{"compound": "KCo2N2", "space_group": "I4/mcm", "method": "r2SCAN+rVV10", "spin polarization P of the electric current (P < 0 for minority spin) [%]": 0.00, "root-mean-square band velocity at EF [10⁵ m/s]": 4.79, "minimum directional plasma frequency [eV]": 0.11, "electron mean free path–resistivity product λρ_0 [10⁻¹⁶ Ω m²]": 49.0, "ρ0λ along the optimal transport axis [10⁻¹⁶ Ω m²]": 32.7, "plasma frequency along the a axis [eV]": 2.73}
{"compound": "AuTe2I", "space_group": "Pmma", "method": "r2SCAN+rVV10", "bulk elastic modulus [GPa]": 39}
{"compound": "CaAg2Ge2", "space_group": "I4/mmm", "method": "DFT (r2SCAN)", "average volume per atom [Å³ per atom]": 20.4, "lab value": "volume = 20.49 Å³/atom (diffraction)"}
{"compound": "α-lead monoxide", "space_group": "P4/nmm", "method": "hybrid DFT (HSE06)", "computed Eg^dir [eV]": 3.23, "lab value": "smallest direct gap = 2.84 eV (300 K, optical absorption)"}
{"compound": "Ca2ZnSi3", "space_group": "Fmmm", "method": "r2SCAN, from the Fermi surface", "directionally averaged Drude plasma energy [eV]": 3.62}
{"compound": "beta-NaSn", "method": "DFT (r2SCAN)", "magnetization M [μB/atom]": 0.00}
{"compound": "barium dititanate", "space_group": "Pnma", "method": "DD-RSH-CAM with spin-orbit coupling", "computed minimum direct energy gap less the fundamental gap with the dielectric-dependent range-separated hybrid DD-RSH-CAM [eV]": 0.25}
{"compound": "K5AuI4", "space_group": "I4/mmm", "method": "r2SCAN+rVV10", "magnetization M [μB/atom]": 0.00}